PBEsol run on Ca2RuIrGaSi (Pmm2), +4.5% shear strain between [010] and [100] finished: density of states within about 0.2 eV of the Fermi level = 0.319 states/eV per atom, energy relative to the unstrained cell = 9.628 meV/atom, shear stress = 3.392 GPa
HSE06 run on CsKGa2Pb2 (P4mm) (remark: doubtful: it relaxed to a cell whose proportions differ from the given one's by over 8%; without LO-TO splitting) finished: top optical phonon = 151 cm-1
LDA run on Ba3Sr3O2S4 (Cm) (remark: doubtful: it includes the strain energy of another functional's geometry) finished: energy of formation = -2.41 eV/atom
r²SCAN run on ScSbSe (P4/nmm) finished: lowest optical phonon at the zone centre (negative if imaginary) = 48.27 cm⁻¹
HSE06 run on BaZnSn (C2/m) finished: density of states within about 0.2 eV of the Fermi level = 0.120 states/eV per atom
HSE06 run on Ba2SH2 (P-3m1), at 1.5 GPa finished: theoretical smallest direct gap = 3.346 eV
r²SCAN run on CaZn3Te4 (Pm) finished: mean distance from the Ca site to its 4 nearest neighbours = 2.985 Å
mBJ run on CsLuO2 (P63/mmc) finished: theoretical band gap = 3.31 eV
r²SCAN run on NiSnF6 (R-3), at 5 GPa finished: volume = 11.6 Å³/atom; vs experiment: NiSnF6 (R-3) at ambient pressure: volume = 13.18 Å³/atom (diffraction)
rVV10 run on BaO4Br2 (Ccce) (remark: without LO-TO splitting) finished: top optical phonon = 684 cm-1
HSE06 run on ordered Cd0.5Zn0.5Te (R3m), +4.5% shear strain between [1-100] and [0001] finished: theoretical smallest direct gap = 1.599 eV
HSE06 run on Sc2ZnAl (P4/mmm) finished: energy of formation = -0.47 eV/atom
PBEsol run on LiAgSe (F-43m), on the lattice of LiAgTe finished: lowest optical phonon at the zone centre (negative if imaginary) = 65.02 cm⁻¹
MS2 run on ordered In0.5Ga0.5N (P-4m2) (remark: doubtful: it includes the strain energy of another functional's geometry) finished: energy of mixing from GaN and InN in the F-43m structure = 37.46 meV/atom
optB88-vdW run on CsAuCdTe2 (Cmme) finished: energy of formation = -0.65 eV/atom
r2SCAN+D3(BJ) run on La2InSbTe6 (Cm) finished: hole mass (harmonic mean over directions) = 0.521 m_e